Calculated properties

HSE06 predicts that trigonal Cd₂RaSb₂ (space group P-3m1, no. 164) has a theoretical band gap of 0.5 eV. HISS gives tetragonal ZnPdPt (space group I4mm, no. 107) a theoretical band gap of 0.0 eV. HSE06 predicts that tetragonal ordered Hf₀.₅Zr₀.₅O₂ (space group P-4m2, no. 115) ((1,1) superlattice) has a theoretical band gap of 6.0 eV. HISS predicts that monoclinic SiO₂ (silicon dioxide) (space group Cc, no. 9) ((010)-plane biaxial strain: +1.6%) has a theoretical band gap of 8.4 eV. Measurements on unstrained SiO2 (phase not stated) find a band gap of 9.0 eV (indirect). HSE06 predicts that orthorhombic ordered GaP₀.₆As₀.₄ (space group Imm2, no. 44) has a theoretical band gap of 2.1 eV. In the lab, GaP0.6As0.4 (alloy, F-43m) shows a band gap of 2.1 eV (300 K). PBEsol gives monoclinic Pd₂Cl₅F₃ (space group Cm, no. 8) (remark: doubtful: the gap is so narrow that the bands may be crossed or inverted) a theoretical band gap of 0.1 eV. LDA predicts that trigonal Mg₂Cd₄STe₅ (space group P3m1, no. 156) has a theoretical band gap of 0.8 eV. HSE06 predicts that trigonal YScN₂ (space group P-3m1, no. 164) has a theoretical band gap of 0.9 eV. HISS predicts that A15 V3As (space group Pm-3n) has a theoretical band gap of 0.0 eV. Experimentally, it has a band gap of 0 eV (A15, a metal, no gap). GW (G0W0@PBEsol) predicts that Nb2VMo (space group Fm-3m) has a theoretical band gap of 0.0 eV. HSE12+SOC gives trigonal Pt₂NbSe₃Te₃ (space group P3m1, no. 156) a theoretical band gap of 0.0 eV. LDA gives tetragonal ordered In₀.₂Al₀.₈P₀.₆As₀.₄ (space group I-4m2, no. 119) a theoretical band gap of 1.1 eV. PBEsol predicts that orthorhombic AgNa₄I₅ (space group Immm, no. 71) has a theoretical band gap of 2.2 eV. r²SCAN predicts that hexagonal Al₅CuRu₄ (space group P-6m2, no. 187) has a theoretical band gap of 0.0 eV. PBEsol gives tetragonal CdGa₂Te₄ (cadmium gallium telluride) (space group P-42m, no. 111) a theoretical band gap of 0.6 eV. LMBJ gives monoclinic ordered Sn₀.₅Ge₀.₅Se₂ (space group C2, no. 5) a theoretical band gap of 2.3 eV. r²SCAN gives tetragonal CuAuYSi₂ (space group I-4m2, no. 119) a theoretical band gap of 0.0 eV. HSE06 predicts that ZrRuTe (space group F-43m) has a theoretical band gap of 1.9 eV. r²SCAN-L gives monoclinic Pd₃TeS₃Se₂ (space group Cm, no. 8) (fixed Pt₃TeS₃Se₂ cell) a theoretical band gap of 0.0 eV. rVV10 gives tetragonal GaCaSr₂N₃ (space group P4/mmm, no. 123) a theoretical band gap of 0.0 eV. HSE06 predicts that trigonal ZnAuLaSb₂ (space group P3m1, no. 156) has a theoretical band gap of 0.2 eV. DD-RSH-CAM gives orthorhombic ordered Cs₀.₅Li₀.₅CuBr₂ (space group I222, no. 23) (uniaxially strained by +1% along [100]) (remark: doubtful: the differences between the cells may be largely numerical noise or rounding) a theoretical band gap of 5.9 eV. r²SCAN+D3(BJ)-ATM+SOC gives HgSc2SeTe3 (space group P1) a theoretical band gap of 1.2 eV. AK13 predicts that Mg3CdTe4 (space group P-43m) has a theoretical band gap of 3.1 eV. As measured, Mg3CdTe4 (alloy, F-43m) has a band gap of 2.8 eV (film). HSE06 predicts that tetragonal MgB₂GeN₄ (space group I-42m, no. 121) (uniaxially strained by -2.4% along [100]) has a theoretical band gap of 4.3 eV. evGW0@r²SCAN gives orthorhombic Ca₂SrSe₃ (space group Immm, no. 71) a theoretical band gap of 3.8 eV. GLLB-SC predicts that rhombohedral ordered Ga₀.₅Al₀.₅Sb (space group R3m, no. 160) (1 GPa) has a theoretical band gap of 0.8 eV. WC gives rhombohedral GaTa₂C (space group R3m, no. 160) a theoretical band gap of 0.0 eV. rev-vdW-DF2 gives Sc2CAs (space group P63/mmc) a theoretical band gap of 0.0 eV. DD-RSH-CAM predicts that tetragonal SnInCuSe₄ (space group I-4, no. 82) has a theoretical band gap of 1.6 eV. As measured, SnInCuSe4 (tetragonal) has a band gap of 0.71 eV. PBEsol gives Sr2HfS4 (space group Pbam) (+0.5% uniaxial strain along [010]) a theoretical band gap of 1.3 eV. M08-SO predicts that trigonal ordered Zn₀.₅Hg₀.₅Te (space group P3m1, no. 156) ((11-20)-plane biaxial strain: +1.5%) has a theoretical band gap of 2.0 eV.